Calculated properties

According to r2SCAN, monoclinic CuMn2Ge2O6(OH)4 in P21/c has an energy relative to the most stable decomposition products of 56 meV per atom. At the HSE06 level, rhombohedral Co2IO6 in R3 shows a calculated band gap of 2.98 eV. According to HSE06, orthorhombic Rb2Se (rubidium selenide) in Pnma has a calculated smallest direct gap of 2.74 eV. At the r²SCAN+rVV10 level, trigonal AuIn2SnP3 in P3m1 shows a density ρ of 5.68 g cm⁻³ and an atomization energy per atom of 3.48 eV atom⁻¹. At the r²SCAN+rVV10 level, tetragonal K4Cu3Cl8 in I4/mmm shows an E_form of -1.55 eV atom⁻¹. At the PBE level, Hg3Nb2S2Cl12 in R-3m shows an E_form of -1.01 eV atom⁻¹. According to PBEsol, BaSmRu in Pbcm has an E_form of 0.04 eV atom⁻¹. According to r2SCAN, rhombohedral VSiN2 in R-3m has an E_form of -0.90 eV atom⁻¹. According to r²SCAN+rVV10, tetragonal BaCu2Se2 in I4/mcm has an atomic volume of 24.3 Å³/atom. In experiments on BaCu2Se2 (Pnma), the volume is 21.75 Å³/atom (diffraction). According to r2SCAN, orthorhombic CsAsTeO6 in Imma has a net magnetic moment μ of 0.00 Bohr magnetons per atom. According to r²SCAN+D4, orthorhombic LuH2(BH4) in Pban has an E_form of -0.42 eV atom⁻¹. According to r2SCAN, orthorhombic Mn3RhPd2As3 in Amm2 has a shear modulus μ of 31.8 GPa and a Young's modulus E of 87.6 GPa. According to r2SCAN, trigonal KPd2H2 in P-3m1 has an atomic volume of 12.7 Å³/atom. According to PBE, CsLa2CuSe4 in Cmcm has a density ρ of 5.32 g cm⁻³, an energy relative to the most stable decomposition products of -21 meV per atom and an atomization energy per atom of 4.49 eV atom⁻¹. According to PBE, monoclinic NaMgCoF5 in Cm has an atomic volume of 14.3 Å³/atom. At the r2SCAN level, rhombohedral La2TiAl3 in R-3m shows a maximum local moment m_max of 1.06 Bohr magnetons, a volume magnetization μ0M of 0.00 T, a Fermi-level spin polarization magnitude of 0.0 % and a lowest energy among non-FM spin configurations, referenced to FM of -88 meV per magnetic atom. According to r2SCAN, Cs2AgAuCl6 in I4/mmm has an atomic volume of 29.7 Å³/atom. In the lab, Cs2AgAuCl6 (I4/mmm) shows a volume of 29.98 Å³/atom (diffraction). According to HSE06, trigonal NaLi5F6 in P-3m1 has a net magnetic moment μ of 0.00 Bohr magnetons per atom. According to r²SCAN+rVV10, tetragonal CsMnWCl7 in P42/mmc has a density ρ of 3.97 g cm⁻³ and an atomization energy per atom of 3.72 eV atom⁻¹. According to r²SCAN+rVV10, rhombohedral Sn3Ir2S3 in R-3 has a net magnetic moment μ of 0.00 Bohr magnetons per atom. According to r2SCAN, cubic WBe22 in Fd-3m has a shear modulus μ of 161 GPa and a Young's modulus E of 347 GPa. At the r²SCAN+rVV10 level, tetragonal La2MgSb4 in P-4m2 shows an atomic volume of 30.6 Å³/atom. According to r2SCAN, tetragonal Mn3Ni2Al in P4/mmm (remark: the magnetic order is undecided) has a net magnetic moment μ of 2.18 Bohr magnetons per atom. At the r²SCAN+rVV10 level, orthorhombic YNiIn2 in Cmcm shows an atomic volume of 20.3 Å³/atom. When it is measured, the volume is 20.52 Å³/atom (diffraction). According to PBE, rhombohedral CrRhO3 in R3c has an E_form of -1.31 eV atom⁻¹. At the r2SCAN level, MgBe2Al2C3 in P-3m1 shows a density ρ of 2.81 g cm⁻³, an energy relative to the most stable decomposition products of 162 meV per atom, an atomization energy per atom of 4.98 eV atom⁻¹ and a D(EF) of 0.08 per eV per atom. At the r²SCAN+U+rVV10 level, MnMo2Cl12 in R-3 shows a net magnetic moment μ of 0.00 Bohr magnetons per atom. According to r2SCAN, orthorhombic SrPdAl2 in Cmcm has an atomic volume of 22.5 Å³/atom. According to r2SCAN, rhombohedral Ca2PaSi6 in R3m (remark: the magnetic order is undecided) has a maximum local moment m_max of 0.51 Bohr magnetons, a volume magnetization μ0M of 0.00 T, a Fermi-level spin polarization magnitude of 0.0 % and a lowest energy among non-FM spin configurations, referenced to FM of -1 meV per magnetic atom. At the r2SCAN level, orthorhombic Li3MnO4 (lithium manganate(V)) in Pmn21 (remark: the magnetic order is undecided) shows a net magnetic moment μ of 0.25 Bohr magnetons per atom. According to r2SCAN, tetragonal Li5SmZn2 in P4/mmm has a density ρ of 3.27 g cm⁻³ and a D(EF) of 0.544 per eV per atom. At the PBE level, hexagonal LuNiSn in P-62m shows an E_form of -0.63 eV atom⁻¹.